Q: What does PW91 give for a two-dimensional (2D) nanosheet of ordered MoSe₀.₅S₁.₅ (uniaxial ε = -1.6% along the shortest lattice translation)?
A: The m_h* (harmonic average over directions) is 0.617 m_e.

Q: What does WC give for layered Li2MnO3 (C2/m)?
A: The net magnetization is 0.00 μ_B/atom.

Task: estimate the LDA result for AuBiH4 (Cmmm) (at 4.5 GPa) (remark: doubtful: the k-mesh, or the interpolation on it, may be too coarse).
Answer: DOS near E_F (about ±0.2 eV) 0.205 states/eV per atom

Q: What does PBEsol give for tetragonal Hf₅TiN₆ (No. 123) (uniaxial strain ∥ [100]: -1%)?
A: The c is 13.41 Å, the crystallographic density D_x is 12.88 g cm⁻³, the mean distance to the closest neighbouring atom is 2.192 Å, the shortest Hf nearest-neighbour distance is 2.141 Å, the longest center-to-vertex distance in the Hf coordination polyhedron is 2.292 Å and the average Poisson strain is 0.290 %.

Q: What does WC give for NiCu5 (C2/m) (-1% biaxial strain in the (001) plane)?
A: The calculated E_g is 0.00 eV.

Q: What does MACE-MPA-0 (machine-learned potential) give for Sc2InAl2N5 (R-3m) (-1% uniaxial strain along [0001]) (remark: without LO-TO splitting)?
A: The highest-frequency Γ mode without LO–TO splitting is 662 cm^-1.

In the lab, SrS (face-centred cubic, Fm-3m) at ambient pressure shows a band gap of 4.3 eV.
Q: What does GW (G₀W₀@PBE) give for rock-salt strontium sulfide (at 6 gigapascals)?
A: The calculated E_g is 3.71 eV.

Task: estimate the r²SCAN+D3(BJ) result for monoclinic Sn₅ZnO₆ (No. 6).
Answer: formation enthalpy -1.39 eV per atom

In the lab, unstrained TaN (P-6m2) shows a volume of 10.78 Å³/atom (diffraction).
Task: estimate the PET-OMat-S (machine-learned potential) result for θ-tantalum nitride (uniaxial strain ∥ [0001]: +2.4%).
Answer: atomic volume 11.1 Å³ per atom

Experimentally, Al (Fm-3m) has a bulk modulus of 72.2 GPa (isothermal).
Task: estimate the optB88-vdW result for Al (Fm-3m) (started as fcc).
Answer: K_0 68 GPa

Task: estimate the r2SCAN result for InGa3As4 (Amm2) (+1.5% biaxial strain in the (001) plane).
Answer: elastic strain energy 3.488 meV per atom and avg. in-plane stress (+ = tension) 1.573 GPa

Task: estimate the TPSS result for tetragonal Re₃MoO₁₂ (No. 123) (remark: doubtful: it includes the strain energy of another functional's geometry).
Answer: formation enthalpy -1.61 eV per atom

Task: estimate the PBEsol result for monoclinic Sn₄GeSi₇ (No. 6) (biaxial ε_∥ = -2%, (001) plane) (remark: doubtful: the gap is so narrow that the bands may be crossed or inverted).
Answer: calculated E_g (direct) 0.161 eV

As measured, Pd3Fe (AuCu3 type, Pm-3m) has an ordered moment of 2.73 μB (for Fe, literature value, atomic order possibly incomplete).
Q: What does optB86b-vdW give for rhombohedral Pd₃Fe (No. 166)?
A: The DOS near E_F (about ±0.2 eV) is 0.979 states/eV per atom, the Fermi-surface average of v_F is 3.640 10⁵ m/s, the spin polarisation in the vicinity of the Fermi level is -24.28 % and the maximum local spin moment is 2.955 μB.

Task: estimate the rVV10 result for orthorhombic silver nitrite (AgNO₂) (No. 44).
Answer: conduction-band effective mass 1.65 m_e

In experiments on unstrained YN (Fm-3m), the smallest direct gap is 1.45 eV (powder, optical absorption edge).
Task: estimate the B3LYP result for rock-salt yttrium nitride (No. 225) (uniaxial strain ∥ [110]: +1.6%).
Answer: calculated E_g (direct) 2.045 eV

Q: What does r2SCAN give for LiNbO3-type manganese titanate (remark: doubtful)?
A: The m_h* (harmonic average over directions) is 4.822 m_e.

Task: estimate the MACE-MPA-0 (machine-learned potential) result for TiTaRu2 (P4/mmm).
Answer: K_0 225 GPa

Task: estimate the PBE result for a two-dimensional (2D) nanosheet of HfZrP₂F₂.
Answer: m_h* (harmonic average over directions) 0.592 m_e

Q: What does SevenNet-l3i5+D3(BJ) (machine-learned potential) give for orthorhombic bismuth oxyfluoride (BiOF) (No. 57)?
A: The formation enthalpy is -1.93 eV per atom.

Task: estimate the MACE-MPA-0 (machine-learned potential) result for rhombohedral HfVO₄ (No. 166).
Answer: K_0 260 GPa

Task: estimate the PBE result for rhombohedral Fe₂Co₄InSb (No. 166) (strained +2.25% in shear between [112̄0] and [11̄00]).
Answer: net magnetization 1.42 μ_B/atom

Q: What does PBE+U give for LiCuV2O6 (C2/c)?
A: The maximum local spin moment is 0.000 μB.

Task: estimate the EAM (force field) result for tetragonal TiWAl₆ (No. 123) (biaxial ε_∥ = -0.8%, (001) plane) (remark: doubtful: it relaxed to a cell whose proportions differ from the given one's by over 8%; without LO-TO splitting).
Answer: highest-frequency Γ mode without LO–TO splitting 289 cm^-1